{"formula": "Zn5Sr3Na", "sg": "Fdd2", "xc": "r²SCAN", "formation energy [eV/atom]": -0.1}
{"formula": "MoP6", "sg": "Cmmm", "xc": "r²SCAN", "formation energy [eV/atom]": -0.1}
{"formula": "TaNb4Si3", "sg": "I4/mcm", "xc": "PBE", "formation energy [eV/atom]": -0.7}
{"formula": "Bi6NdLi", "sg": "Fm-3m", "xc": "r²SCAN", "formation energy [eV/atom]": -0.3}
{"formula": "Re2CuSnSb4", "sg": "I-42m", "xc": "r²SCAN", "formation energy [eV/atom]": 0.7}
{"formula": "ε-FeSi", "sg": "P213", "xc": "PBE", "formation energy [eV/atom]": -0.5, "experiment": "formation enthalpy = -80.3 kJ/mol (298 K)"}
{"formula": "Cr2MnSe4", "sg": "C2/m", "xc": "r²SCAN", "formation energy [eV/atom]": -0.9}
{"formula": "K2O", "sg": "Fd-3m", "xc": "HSE06", "formation energy [eV/atom]": -0.7, "experiment": "K2O (cubic, Fm-3m): formation enthalpy = -363 kJ/mol"}
{"formula": "MnP-type WP", "sg": "Pnma", "xc": "PBE", "formation energy [eV/atom]": -0.4}
{"formula": "TiLi2F6", "sg": "P-31m", "xc": "r²SCAN", "formation energy [eV/atom]": -3.5}
{"formula": "TlO", "sg": "R-3m", "xc": "r²SCAN+rVV10", "formation energy [eV/atom]": -0.8}
{"formula": "RhReW2", "sg": "Pmm2", "case": "no spin", "xc": "r²SCAN", "formation energy [eV/atom]": 0.1}
{"formula": "BeTaB4", "sg": "Cmmm", "xc": "r²SCAN", "formation energy [eV/atom]": -0.2}
{"formula": "Co2S", "sg": "Fm-3m", "xc": "PBE", "formation energy [eV/atom]": -0.2}
{"formula": "ZrLi2S3", "sg": "C2/c", "xc": "r²SCAN", "formation energy [eV/atom]": -1.7}
{"formula": "orthorhombic InAgS2", "xc": "HSE06", "formation energy [eV/atom]": -0.6}
{"formula": "BiLi5I2", "sg": "P63mc", "xc": "r²SCAN+rVV10", "formation energy [eV/atom]": -0.9}
{"formula": "LuPO4", "sg": "P4/nbm", "xc": "r²SCAN", "formation energy [eV/atom]": -3.1, "experiment": "LuPO4 (I41/amd): formation enthalpy = -1956 kJ/mol, or -3.378 eV/atom (powder, 298.15 K, oxide-melt solution calorimetry)"}
{"formula": "Cs3W2Br9", "sg": "R3m", "xc": "r²SCAN+rVV10", "formation energy [eV/atom]": -1.2}
{"formula": "Hf8Lu3La5O28", "sg": "R32", "xc": "r²SCANh", "formation energy [eV/atom]": -3.8}
{"formula": "Pb2FeC6N6", "sg": "P-3", "xc": "r²SCAN+rVV10", "formation energy [eV/atom]": 0.2}
{"formula": "NiC2N2H8(C2O4)", "sg": "C2/m", "xc": "r²SCAN+rVV10", "formation energy [eV/atom]": -0.6}
{"formula": "BeSiO3", "sg": "Ama2", "xc": "r²SCAN0", "formation energy [eV/atom]": -3.0}
{"formula": "Sb2O3", "sg": "C2", "case": "no spin", "xc": "r²SCAN+rVV10", "formation energy [eV/atom]": -1.3, "experiment": "Sb2O3 (Fd-3m): formation enthalpy = -715.9 kJ/mol (298 K, Kubaschewski thermochemical tables)"}